Q: What does LDA give for tetragonal Ta2Nb2CN3 [I4/mmm] (under 10 GPa pressure)?
A: The mean atomic volume is 10.2 Å³ per atom.

Q: What does PBE+D3(BJ) give for trigonal WMoS3Te [P3m1] (+1.5% biaxial strain parallel to (0001))?
A: The mean atomic volume is 19.3 Å³ per atom.

Task: estimate the PBEsol result for wurtzite magnesium telluride.
Answer: mean atomic volume 33.4 Å³ per atom
Measurements on it find a volume of 32.42 Å³/atom (diffraction).

Task: estimate the PBE result for monoclinic BaNaAgSnSe4 [C2] (under 2 GPa pressure).
Answer: mean atomic volume 28.2 Å³ per atom

Q: What does PET-OMat-S (machine-learned potential) give for hexagonal IrPd3 [P-6m2] (under 2 GPa pressure)?
A: The mean atomic volume is 14.9 Å³ per atom.

Q: What does r2SCAN give for orthorhombic ThCoGa4 [Cmcm] ([001] axis strained uniaxially by -3%)?
A: The mean atomic volume is 17.5 Å³ per atom.

Task: estimate the LDA result for rhombohedral Zr3Mo3GaSn [R3].
Answer: mean atomic volume 17.5 Å³ per atom

Task: estimate the PET-OMat-S (machine-learned potential) result for trigonal In2Al4PAs5 [P3m1].
Answer: mean atomic volume 20.0 Å³ per atom

Q: What does PBE+D3(BJ) give for chalcopyrite zinc germanium diarsenide ([001] axis strained uniaxially by +1.5%)?
A: The mean atomic volume is 22.7 Å³ per atom.
Measurements on unstrained ZnGeAs2 (I-42d) find a volume of 22.40 Å³/atom (diffraction).

Task: estimate the r2SCAN+D4 result for trigonal elemental selenium [P3_121] (remark: doubtful: it relaxed to a cell whose proportions differ from the given one's by over 8%).
Answer: mean atomic volume 27.5 Å³ per atom
Measurements on it find a volume of 26.10 Å³/atom (diffraction).

Task: estimate the LDA result for chalcopyrite copper aluminium disulphide.
Answer: mean atomic volume 17.7 Å³ per atom
As measured, it has a volume of 18.57 Å³/atom (diffraction).

Task: estimate the PBE result for tetragonal IrCo2Ni [P4/mmm] (under 4 GPa pressure).
Answer: mean atomic volume 11.7 Å³ per atom

Q: What does r2SCAN give for monoclinic Zn2SiGeP4 [Pc]?
A: The mean atomic volume is 19.4 Å³ per atom.

Task: estimate the r2SCAN result for HfAu2 [I4/mmm].
Answer: mean atomic volume 18.3 Å³ per atom

Task: estimate the SevenNet-l3i5 (machine-learned potential) result for orthorhombic AuBiF4 [Cmmm] (remark: doubtful: it relaxed to a cell whose proportions differ from the given one's by over 8%).
Answer: mean atomic volume 22.6 Å³ per atom

Q: What does PBE give for C15 NaAu2 (under 2.5 GPa pressure)?
A: The mean atomic volume is 20.2 Å³ per atom.
As measured, NaAu2 (Fd-3m) at ambient pressure has a volume of 20.16 Å³/atom (diffraction).

Task: estimate the PET-OMAD-S (machine-learned potential) result for trigonal In4GaB3N8 [P3m1].
Answer: mean atomic volume 11.3 Å³ per atom

Task: estimate the PET-MAD-S 1.6+D3(BJ) (machine-learned potential) result for trigonal W4S5Se3 [P3m1] (-1% biaxial strain parallel to (0001)).
Answer: mean atomic volume 18.6 Å³ per atom

Q: What does MACE-MPA-0 (machine-learned potential) give for orthorhombic MnFeNi2 [Imm2] (+1.5% biaxial strain parallel to (001))?
A: The mean atomic volume is 11.8 Å³ per atom.

Q: What does GFN1-xTB (tight binding) give for tetragonal AlB3N4 [P-4m2] (+3% biaxial strain parallel to (110))?
A: The mean atomic volume is 7.5 Å³ per atom.

Task: estimate the PBE result for germanium.
Answer: mean atomic volume 23.9 Å³ per atom
Experimentally, it has a volume of 22.63 Å³/atom (diffraction).

Q: What does PET-OMat-S (machine-learned potential) give for tetragonal NbMoCo6 [P4/mmm]?
A: The mean atomic volume is 11.8 Å³ per atom.

Q: What does LDA give for Ga3PAs2 [P63mc]?
A: The mean atomic volume is 21.5 Å³ per atom.

Q: What does SCAN give for In2GaAs2Sb [Imm2]?
A: The mean atomic volume is 28.3 Å³ per atom.

Task: estimate the PBEsol result for tetragonal Mn2PtNi [P4/mmm] (remark: not the ground state).
Answer: mean atomic volume 13.1 Å³ per atom

Task: estimate the SevenNet-0 (machine-learned potential) result for trigonal Si3Ge2Sn [P3m1] (+1.2% biaxial strain parallel to (10-10)).
Answer: mean atomic volume 23.8 Å³ per atom

Task: estimate the PET-MAD-S 1.6 (machine-learned potential) result for monoclinic hafnium dioxide (-3% biaxial strain parallel to (010)).
Answer: mean atomic volume 11.1 Å³ per atom
In experiments on unstrained HfO2 (P21/c), the volume is 11.53 Å³/atom (diffraction).

Task: estimate the PBEsol result for K2LiInCl6 [P4/mmm].
Answer: mean atomic volume 26.4 Å³ per atom

Task: estimate the GFN1-xTB (tight binding) result for monoclinic IrNi3Si4 [Pm] (-0.75% biaxial strain parallel to (010)) (remark: doubtful: it relaxed to a cell whose proportions differ from the given one's by over 8%).
Answer: mean atomic volume 14.2 Å³ per atom

Task: estimate the revTPSS result for Sr4SeS3 [Pm-3m].
Answer: mean atomic volume 28.5 Å³ per atom

Task: estimate the PBE result for rock-salt CaS [Fm-3m] (+1.5% biaxial strain in the (001) plane).
Answer: mean atomic volume 23.8 Å³ per atom
In the lab, unstrained CaS (Fm-3m) shows a volume of 23.03 Å³/atom (diffraction).

Q: What does LDA give for SnWO5 [I4mm]?
A: The mean atomic volume is 18.5 Å³ per atom.